We ran DFT-r2SCAN on the (1 1 0) Ra3TiTa4O15 surface (space group Pc, #7) and found that its surface energy σ is 0.92 J/m2. When AgBTe2 (space group I-42d, #122) is calculated with DFT-r2SCAN, the V/N is 24.3 Å³ per atom. When the (1 0 0) In2SeS2 surface (space group I4_1md, #109) is calculated with r2SCAN+rVV10, the surface energy σ is 0.58 J/m2. When La2Pd15Ag2 (space group R-3m, #166) is calculated with DFT-r2SCAN, the V/N is 17.4 Å³ per atom. We ran r2SCANh on AlGeO3 (space group P-31m, #162) and found that its calculated E_gap is 5.04 eV. When Sc2BiTe (space group P6_3/mmc, #194) is calculated with r2SCAN+rVV10, the photon-energy span of the hyperbolic band is 0.00 eV, the chroma C* is 5, the CIE L* is 65, the red–green coordinate a* is 2, the color coordinate b* is -5 and the minimum principal-axis plasma energy ħω_p,min is 2.84 eV. When TaMn3Ni12 (space group Im-3m, #229) (double counting: fixed, bands: r2scan, kelvin: 600) is calculated with r2SCAN+DMFT at 600 K with a fixed double counting, the relative resistivity variation (assumed scattering rate 1/τ → 0.1/τ) is 23 % and the paramagnetic DMFT electronic thermal conductivity at 600 K is 13.9 W/(m·K). When In2V2O7 (space group C2/m, #12) is calculated with r2SCANh, the V/N is 13.2 Å³ per atom. We ran DFT-r2SCAN on fct FePt and found that its formation energy per atom is -0.34 eV/atom. When it is measured, the formation enthalpy is -45.9 kJ/mol (give or take 0.02). We ran r2SCAN+rVV10 on La4Pt2Bi (space group I-42d, #122) and found that its principal plasma energy ratio ħω_p,mid/ħω_p,max is 1, its α_sol (flat surface) is 52 %, its visible light transmittance of a film 200 nm thick is 0.00 %, its −ε′/ε″ (555 nm) is 0.00, its R(555 nm) is 42 % and its reflectivity difference ΔR between polarisations at λ = 555 nm is 9 points. We ran DFT-r2SCAN on the (11-23) surface of AgAsO3 (space group R-3) and found that its IP is 6.47 eV. When the (1 1 1) Ca7SiN6 surface (space group Pbcn, #60) is calculated with DFT-r2SCAN, the surface energy σ is 1.20 J/m2.